Computed values

Task: estimate the r2SCAN+rVV10 result for tetragonal CsSn2BrCl4 [I4/mcm, no. 140].
Answer: V/N 31.6 Å³/atom

Task: estimate the r2SCAN+U result for monoclinic MgCdFeO4 [C2/c, no. 15].
Answer: ΔHf -1.83 eV atom⁻¹

Task: estimate the PBE result for ScOs2 [Fd-3m] (compare: structure).
Answer: PBE band gap 0.00 eV
Measurements on ScOs2 (C14, P63/mmc) find a band gap of 0 eV (a metal, no gap).

Task: estimate the HSE06 result for trigonal Ra2BiTaO6 [P3m1, no. 156].
Answer: V/N 21.4 Å³/atom

Task: estimate the r2SCAN+D3 result for orthorhombic AuTe2I [Pmma, no. 51].
Answer: crystal density 7.75 g/cm3, energy relative to competing phases -19 meV/atom and density of states at the Fermi level 0.08 per eV per atom

Q: What does the RPA on formation and cohesion (on PBEsol's orbitals) give for orthorhombic ordered Zr0.5Ti0.5Si [Pmc2_1, no. 26]?
A: The RPA cohesive energy is 5.56 eV atom⁻¹.

Q: What does r²SCAN give for hexagonal TlZrSe2 [P6_3/mmc, no. 194]?
A: The ΔHf is -1.16 eV atom⁻¹.

Q: What does HSE06 give for trigonal Cs3Zn4Sb5O18 [P321, no. 150]?
A: The theoretical smallest direct gap is 3.75 eV.

Task: estimate the r²SCAN result for 2H-MoTe2 [P6_3/mmc, no. 194].
Answer: crystal density 7.20 g/cm3
Experimentally, it has a density of 7.8 g/cm³ (2H (α)).

Q: What does r2SCAN+U give for orthorhombic VO [Amm2, no. 38]?
A: The crystal density is 5.53 g/cm3 and the energy relative to competing phases is 33 meV/atom.
Experiment gives VO (Fm-3m) a density of 5.55 g/cm³ (298 K).

Q: What does PBE give for hexagonal SrCaSn [P-62m, no. 189]?
A: The V/N is 35.5 Å³/atom.
When SrCaSn (Pnma) is measured, the volume is 35.12 Å³/atom (diffraction).

Task: estimate the r²SCAN result for La2W2C3 [C2/m].
Answer: ΔHf -0.24 eV atom⁻¹

Task: estimate the r2SCAN+D3 result for orthorhombic Zr2Pt2AlSb [Pmn2_1, no. 31].
Answer: crystal density 9.70 g/cm3 and energy relative to competing phases -84 meV/atom

Q: What does r2SCAN+rVV10 give for anticotunnite Na2S?
A: The ΔHf is -1.24 eV atom⁻¹.
When Na2S (Fm-3m) is measured, the formation enthalpy is -364.8 kJ/mol, or -1.26 eV/atom (298 K).

Task: estimate the r2SCAN+U result for triclinic CoNbF6 [P-1, no. 2].
Answer: crystal density 3.99 g/cm3 and energy relative to competing phases 39 meV/atom

Task: estimate the PBE result for tetragonal UTa4Si3 [I4/mcm, no. 140].
Answer: V/N 17.4 Å³/atom

Task: estimate the PBE result for cubic Y2IrAu [Fm-3m, no. 225].
Answer: ΔHf -0.83 eV atom⁻¹

Q: What does r2SCAN+rVV10 give for CoS3 [Pnnm]?
A: The V/N is 15.3 Å³/atom.

Q: What does r2SCAN+rVV10 give for triclinic BaBiF6 [P1, no. 1]?
A: The V/N is 15.4 Å³/atom.

Task: estimate the r²SCAN result for Ti5ReMn2 [I4/mmm].
Answer: crystal density 7.13 g/cm3, cohesive energy (E_coh) 4.84 eV atom⁻¹ and density of states at the Fermi level 0.918 per eV per atom

Q: What does PBEsol give for tetragonal CaNi2Ge2 [I4/mmm, no. 139]?
A: The ΔHf is -0.59 eV atom⁻¹.

Q: What does r²SCAN give for trigonal LuCoTeO6 [P312, no. 149]?
A: The ΔHf is -2.01 eV atom⁻¹.

Q: What does PBE give for tetragonal Y4Ir2CuBr2 [I4/mmm, no. 139]?
A: The crystal density is 7.31 g/cm3, the energy relative to competing phases is 129 meV/atom, the cohesive energy (E_coh) is 5.10 eV atom⁻¹ and the density of states at the Fermi level is 0.74 per eV per atom.

Q: What does r²SCAN give for Tb2TeO6 [P312]?
A: The ΔHf is -2.67 eV atom⁻¹.